We ran r2SCAN meta-GGA on MgZn4Te5 [I-4m2, No. 119] and found that its average volume per atom is 29.6 Å³/atom.
We ran HSE06 hybrid DFT on V4PdZn [P4/mmm, No. 123] (remark: without LO-TO splitting) and found that its ω_max(Γ) is 321 1/cm.
When LaMnSi3 [I4mm] is calculated with r2SCAN meta-GGA, the lowest zone-center optical phonon frequency (negative if imaginary) is 138.2 1/cm.
When L21 NbCo2Al is calculated with PET-OMat-S (machine-learned potential), the average volume per atom is 13.3 Å³/atom.
When KTlS [P3m1, No. 156] is calculated with DFT (PBEsol), the average volume per atom is 30.9 Å³/atom.
When MgHfN2 [I41/amd, No. 141] is calculated with r2SCAN meta-GGA, the calculated energy band gap is 1.25 eV.
We ran DFT (PBEsol) on MgHgTe2 [C2/m, No. 12] and found that its ΔE_f is -0.38 eV per atom.
When CoNiAgIr [Pmm2, No. 25] (+0.5% [010] uniaxial strain) is calculated with DFT-LDA, the magnetic moment per atom is 0.63 μ_B/atom.
We ran DD-r²SCANH on Na2CdSnS4 [I-4] and found that its calculated energy band gap is 3.90 eV.
When CoCuAl2 [Fm-3m, No. 225] is calculated with DFT (PBEsol), the Debye temperature derived from elastic moduli is 493.1 K.
We ran DFT-LDA on Pb2Mn2S3Te [Pm, No. 6] and found that its ΔE_f is -0.33 eV per atom.
We ran PET-OMAD-S (machine-learned potential) on MgRh2Al [P4/mmm, No. 123] and found that its bulk elastic modulus is 161 GPa.
When YTiCu [P4/nmm, No. 129] is calculated with r2SCAN meta-GGA, the mass density is 5.488 g/cm³, the mean nearest-neighbour (NN) spacing is 2.611 angstrom, the lattice parameter a is 4.333 angstrom, the length of lattice vector c is 6.456 angstrom and the average distance from the Ti site to its 4 nearest neighbors is 2.543 angstrom.
We ran r2SCAN meta-GGA on BaCuAlSi2 [I-4m2, No. 119] (-0.8% [001] uniaxial strain) and found that its DOS near E_F (about ±0.2 eV) is 0.199 states/eV per atom, its energy relative to the unstrained structure is 0.328 meV/atom and its stress along the uniaxial loading direction (positive for tension) is -0.821 GPa.
We ran HSE06 hybrid DFT on TeSe3O [P1] and found that its average volume per atom is 29.4 Å³/atom.
When Ni6In2N [Fm-3m] is calculated with SOGGA (remark: without LO-TO splitting), the ω_max(Γ) is 581 1/cm.
When BaAuGa3 [I4mm, No. 107] is calculated with r²SCAN+rVV10, the average volume per atom is 22.2 Å³/atom.
We ran r²SCAN+D4 on Na2HOCl [P21/m, No. 11] and found that its m_e* is 0.44 m_e.
When RhSi2 [Fm-3m] is calculated with DFT (PBEsol), the bulk elastic modulus is 177 GPa.
We ran SevenNet-l3i5 (machine-learned potential) on Cu2Ga2O5 [R3m, No. 160] (remark: without LO-TO splitting) and found that its ω_max(Γ) is 635 1/cm.
When BaAuCuZn [R3m, No. 160] is calculated with r2SCAN meta-GGA, the ΔE_f is -0.38 eV per atom.
In experiments on unstrained GeTe (distorted rock salt, R3m), the band gap is 0.6 eV. When alpha-GeTe [R3m, No. 160] (+3% [11-20] uniaxial strain) is calculated with TPSSh, the calculated energy band gap is 0.66 eV.
We ran DFT (PBEsol) on MnIrPtAu [Pmmm] (on the lattice of TiIrPtAu) and found that its magnetic moment per atom is 0.98 μ_B/atom.
When Sr4Se2BrCl3 [Cm, No. 8] (lattice fixed to that of Sr4Te2BrCl3) is calculated with DD-r²SCANH, the calculated energy band gap is 5.40 eV.